HfZr3SeTe7 (Pm), As substituting for Te (site 5 of 7), 1 in 14 by HISS -> electronic density of states near the Fermi level (within about 0.4 eV) 0.154 states/eV per atom
Al4FeLa (Pmma, no. 51) by AM05 (remark: doubtful: it includes the strain energy of another functional's geometry) -> E_form -0.41 eV per atom
AuNiSn4 (P4/mmm, no. 123) by r2SCAN meta-GGA -> E_form -0.06 eV per atom
RbSbTe2 (R3m), (11-20) surface, 8.9 Å film by WC -> computed Eg 1.19 eV
In4GaP4Sb (Imm2), (010) surface, 6.3 Å film by HSE06 hybrid DFT -> ionisation energy 4.82 eV
CoGa2Y2 (C2/m, no. 12) by DFT (PBEsol) -> mean nearest-neighbour (NN) distance of gallium for a coordination number of 3 2.541 Å
ordered Cd0.6Zn0.4S (C2, no. 5), point defect P(S) (site 2 of 3), 10% P by r2SCAN meta-GGA (remark: doubtful) -> total spin moment ms of the cell 0.333 μ_B, highest spin magnetic moment among all atomic sites 0.095 μ_B
ordered YIn0.5Al0.5N2 (Pm, no. 6), neutral point defect O(i), 32-atom cell by vdW-DF3-opt1 -> computed maximum gap around the Fermi energy 1.072 eV, computed HOMO-LUMO gap 1.072 eV
NbSc2Si2(100) surface (P4/mbm, no. 127), 13.7 Å film by HSE06 hybrid DFT (remark: doubtful: it includes the strain energy of another functional's geometry) -> E_surf 2.31 J m⁻²
LiPbBr3 (P21/m), Zn substituting for Li, 1 in 6 by MACE-MPA-0 (machine-learned potential) (remark: doubtful: it relaxed to a cell whose proportions differ from the given one's by over 8%) -> substitutional energy 2.06 eV
AlLiO2 (I41/amd, no. 141) by LAK (remark: doubtful: it includes the strain energy of another functional's geometry) -> E_form -2.97 eV per atom; vs expt.: AlLiO2 (P41212): formation enthalpy = -1190 kJ/mol (298 K, Kubaschewski's thermochemical tables)
Cd4S3Te3Zn2 (P1, no. 1), point defect Bi(Cd) (site 3 of 4), 1 in 8 by PET-OMAD-S+D3(BJ) (machine-learned potential) -> substitutional energy 1.47 eV